DFT-PBEsol gives wurtzite LiF ((11$\bar{2}$0) plane strained biaxially by +2%, remaining dimensions unchanged) (remark: without LO-TO splitting) a highest zone-center phonon of 516 cm⁻¹. Experiment gives unstrained LiF (Fm-3m) a highest zone-centre phonon of 305.2 cm⁻¹.

MACE-MPA-0 (machine-learned potential) predicts that rhombohedral Zr$_{2}$Rh$_{4}$AlSb (space group R$\bar{3}$m, rhombohedral) (remark: without LO-TO splitting) has a highest zone-center phonon of 338 cm⁻¹.